First-principles data

Q: What does r2SCAN+rVV10 give for Bi2SbTe3 in P-3m1, #164?
A: The modulus of elasticity in shear is 20 GPa and the tensile modulus is 48.9 GPa.

Q: What does DFT-r2SCAN give for ordered V3W1.5Mo0.5 in P21/m, #11?
A: The modulus of elasticity in shear is 63 GPa and the tensile modulus is 174 GPa.

Task: estimate the r2SCAN+rVV10 result for arsenopyrite-type FeSbS.
Answer: modulus of elasticity in shear 108 GPa and tensile modulus 255 GPa

Task: estimate the DFT-r2SCAN result for KAlH4 in Pnma.
Answer: modulus of elasticity in shear 8 GPa and tensile modulus 19 GPa

Q: What does DFT-r2SCAN give for Ti5TaN6 in P63/mmc, #194?
A: The modulus of elasticity in shear is 201 GPa and the tensile modulus is 494 GPa.

Q: What does DFT-r2SCAN give for Th3Si2 in P4/mbm, #127?
A: The modulus of elasticity in shear is 52 GPa and the tensile modulus is 132 GPa.

Task: estimate the DFT-r2SCAN result for YTiSbO6 in P312, #149.
Answer: modulus of elasticity in shear 75 GPa and tensile modulus 195 GPa

Q: What does DFT-r2SCAN give for SrGa2S4 (strontium gallium sulfide) in Cccm, #66?
A: The modulus of elasticity in shear is 24 GPa and the tensile modulus is 60 GPa.

Q: What does DFT-r2SCAN give for TaCu3 in Fm-3m, #225?
A: The modulus of elasticity in shear is 54 GPa and the tensile modulus is 149 GPa.

Q: What does DFT-r2SCAN give for Ti2GaN in P63/mmc, #194?
A: The modulus of elasticity in shear is 121 GPa and the tensile modulus is 294 GPa.

Q: What does DFT-r2SCAN give for AlI3 (aluminum triiodide) in C2/m, #12?
A: The modulus of elasticity in shear is 3 GPa and the tensile modulus is 6 GPa.

Q: What does DFT-r2SCAN give for Sc3HgN in Pm-3m, #221?
A: The modulus of elasticity in shear is 95 GPa and the tensile modulus is 226 GPa.

Task: estimate the DFT-r2SCAN result for SrAl2Se4 in Cccm, #66.
Answer: modulus of elasticity in shear 21 GPa and tensile modulus 53 GPa

Task: estimate the DFT-r2SCAN result for Nb5N6 in P63/mcm, #193.
Answer: modulus of elasticity in shear 166 GPa and tensile modulus 419 GPa

Task: estimate the DFT-r2SCAN result for Cr3B2 in P4/mbm, #127 (non-spin-polarized).
Answer: modulus of elasticity in shear 220 GPa and tensile modulus 538 GPa

Task: estimate the DFT-r2SCAN result for Ag3PS4 (silver tetrathiophosphate) in Pmn21, #31.
Answer: modulus of elasticity in shear 11 GPa and tensile modulus 32 GPa

Task: estimate the DFT-r2SCAN result for NaTiSe2 in R-3m, #166.
Answer: modulus of elasticity in shear 34 GPa and tensile modulus 83 GPa

Q: What does DFT-r2SCAN give for HfTa2B6 in P6/mmm, #191?
A: The modulus of elasticity in shear is 225 GPa and the tensile modulus is 538 GPa.

Q: What does DFT-r2SCAN give for MnSn in P6/mmm, #191?
A: The modulus of elasticity in shear is 48 GPa and the tensile modulus is 115 GPa.

Task: estimate the DFT-r2SCAN result for MgMnTe2 in I-42d, #122.
Answer: modulus of elasticity in shear 13 GPa and tensile modulus 35 GPa

Q: What does DFT-r2SCAN give for NbMn2NiP2 in Pmc21?
A: The modulus of elasticity in shear is 87 GPa and the tensile modulus is 219 GPa.

Q: What does DFT-r2SCAN give for BaTiN2 in P4/nmm, #129?
A: The modulus of elasticity in shear is 49 GPa and the tensile modulus is 129 GPa.

Q: What does DFT-r2SCAN give for Rb2TeBr6 (rubidium hexabromotellurate(IV)) in I4/m, #87?
A: The modulus of elasticity in shear is 4 GPa and the tensile modulus is 12 GPa.

Q: What does DFT-r2SCAN give for Co4Ga3Sn in R-3m, #166?
A: The modulus of elasticity in shear is 74 GPa and the tensile modulus is 193 GPa.

Q: What does DFT-r2SCAN give for Fe3Co4Ge2 in P-3m1, #164?
A: The modulus of elasticity in shear is 93 GPa and the tensile modulus is 239 GPa.

Task: estimate the DFT-r2SCAN result for CaFeO3 in Pnma.
Answer: modulus of elasticity in shear 89 GPa and tensile modulus 229 GPa

Q: What does r2SCAN+U give for K2VO3 in Cmcm, #63?
A: The modulus of elasticity in shear is 30 GPa and the tensile modulus is 77 GPa.

Q: What does DFT-r2SCAN give for MnPd7 in Fm-3m, #225?
A: The modulus of elasticity in shear is 57 GPa and the tensile modulus is 155 GPa.

Task: estimate the r2SCAN+U result for KNiPO4 (potassium nickel phosphate) in Pna21, #33.
Answer: modulus of elasticity in shear 29 GPa and tensile modulus 75 GPa

Q: What does DFT-r2SCAN give for LaPt2GaSi in P4/nmm, #129?
A: The modulus of elasticity in shear is 39 GPa and the tensile modulus is 108 GPa.

Task: estimate the DFT-r2SCAN result for C49 titanium disilicide.
Answer: modulus of elasticity in shear 116 GPa and tensile modulus 270 GPa
In experiments on TiSi2 (C49, Cmcm), the Young's modulus is 142 GPa (film, wafer curvature). In experiments on TiSi2 (Fddd), the shear modulus is 116.9 GPa (single crystal, Hill average of Nakamura's measured elastic constants).

Task: estimate the DFT-r2SCAN result for La2AgAuCd in Cmmm, #65.
Answer: modulus of elasticity in shear 18 GPa and tensile modulus 50 GPa